Calculations on an isolated sheet of Ga2SeS (#156) (1 layer) with HSE06@PBE yield a calculated band gap of 3.1 eV.

With HSE06@PBE, we obtain for InGa2P3 (indium gallium phosphide) (#36) a calculated band gap of 1.9 eV.

Calculations on LiCa4GaAs4 (lithium calcium gallium arsenide) (#8) with PBE+D3(BJ) yield a calculated band gap of 0.2 eV.

With HSE06@PBE, we obtain for the (001) surface of Ge2Si (C2/c) (16.2 Å film, hydrogen-capped) a calculated band gap of 1.4 eV.

With r²SCAN, we obtain for the (110) face of NbN (niobium nitride) (#109) (9.3 Å film) a calculated band gap of 0.5 eV. In experiments on bulk NbN (Fm-3m), the band gap is 0 eV (a metal, no gap).

With HSE, we obtain for an isolated sheet of Sb2S3 (#166) (3 layers) a calculated band gap of 0.7 eV. In experiments on bulk Sb2S3 (stibnite, Pnma), the band gap is 1.72 eV.

Calculations on ZnCd3O4 (P-43m) with vdW-DF2 yield a calculated band gap of 0.0 eV. Measurements on ZnCd3O4 (alloy, Fm-3m) find an optical gap of 2.8 eV.

Calculations on the (010) Ga5P2As2Sb surface (#8) (8.0 Å film) with PBE0@PBE yield a calculated band gap of 2.3 eV.

Calculations on the (001) B20 CrSi surface (11.4 Å film) with GGA-PBE (remark: doubtful) yield a calculated band gap of 0.0 eV. In experiments on bulk CrSi (P213), the band gap is 0 eV (metallic, no gap).

Calculations on an isolated sheet of Janus SnSSe (#156) (4 layers) with PBE0@PBE yield a calculated band gap of 1.8 eV. Measurements on SnSSe (alloy, P-3m1) find a band gap of 1.59 eV (nanostructure, diffuse reflectance).

Calculations on the (11-20) Ca2Zn2S3Se surface (#156) (8.3 Å film) with r²SCAN yield a calculated band gap of 2.9 eV.

With r2SCAN+rVV10, we obtain for KN3 (potassium nitride) (#12) a calculated band gap of 4.6 eV.